ordered Cd0.5Hg0.5O [R-3m] / WC / volume: 16.3 Å³ per atom; vs measured: Cd0.5Hg0.5O (C2/m): volume 15.04 Å³/atom (diffraction)
antiperovskite Co3PdN / r2SCAN meta-GGA / volume: 10.9 Å³ per atom
GaPSSe3 [P1] / r2SCAN meta-GGA / calculated smallest direct gap: 2.304 eV
Cu3AsS4 [P-43m] / DFT (PBEsol) / volume: 17.8 Å³ per atom; vs measured: Cu3AsS4 (Pmn21): volume 18.27 Å³/atom (diffraction)
HfTiIr2 [Imma] / rMS-RPBEl / density of states within about 0.4 eV of the Fermi level: 0.643 states/eV per atom / energy of mixing from TiIr and HfIr in the Cmmm structure: 18.18 meV/atom
Ni2AuGa [P4/mmm] / HSE12s (remark: without LO-TO splitting) / highest zone-center phonon: 239 cm⁻¹
Rb2TaSBr5 [I4mm], on the lattice of Cs2TaSBr5 / r2SCAN meta-GGA / mean distance to the nearest neighbour: 2.782 Å / mean distance from the Rb site to its 12 nearest neighbours: 3.833 Å
Mn2Fe2Ni [I4mm], +1% strain along [001], no Poisson relaxation / HSE06 hybrid DFT / density of states within about 0.2 eV of the Fermi level: 0.396 states/eV per atom / spin polarisation near the Fermi level: -38.19 % / largest spin moment on one atom: 4.255 μB / uniaxial stress, positive in tension: 1.585 GPa
NbNi2 [P6/mmm] / LAK / volume: 13.5 Å³ per atom
ordered AlP0.5As0.25Sb0.25 [R3m] / DFT (PBEsol) / volume: 23.0 Å³ per atom
ordered Rb0.5Na0.5GeH3 [Pm] / r2SCAN meta-GGA / electron effective mass: 0.44 electron masses
BaAu2PbTe4 [I222] / DFT (PBEsol) (remark: doubtful: it relaxed to a cell whose proportions differ from the given one's by over 8%) / formation energy: -0.44 eV per atom
YMo2B6 [P6/mmm], at the lattice parameters of YNb2B6 / HSE06 hybrid DFT / density of states within about 0.2 eV of the Fermi level: 0.423 states/eV per atom
CaIn3 [Pm-3m] / PET-OMat-S (machine-learned potential) / longitudinal speed of sound in a polycrystal: 3.273 km/s / transverse speed of sound in a polycrystal: 1.835 km/s / elastic Debye temperature: 203.8 K
ordered Mg0.5Hg0.5GeAs2 [I-4], [001] axis strained uniaxially by +1.2% / r²SCANh / calculated band gap: 0.81 eV
PbBiO2Br [I4mm] / HSE06 hybrid DFT / calculated band gap: 2.69 eV; vs measured: PbBiO2Br (I4/mmm): band gap 2.47 eV